Computed values

AgCdI3 (R-3) (ion: Mn2+) was studied in a hybrid's calculation of manganese's light (HSE06 ΔSCF on r2SCAN+U's structure, scaled to measurement), where its energy of Mn²⁺'s emission equals 1.89 eV. Within r2SCAN meta-GGA, K2S2Se3ThZn2 (Cmcm, no. 63) is found to have a density of 4.44 g/cm³, an energy above competing phases of 44 meV/atom and a cohesive energy of 3.88 eV/atom. Within r2SCAN+U, scaled to measurement, MgN3TaZn (Cc, no. 9) is found to have an energy of Mn²⁺'s emission from r2SCAN+U of 1.59 eV. The (11-21) facet of barringerite (diiron phosphide) was studied in RPBE, where its adsorption energy of H by RPBE equals -0.58 eV, its adsorption energy of OH by RPBE equals -0.29 eV and its adsorption energy of H less that of OH by RPBE equals -0.28 eV.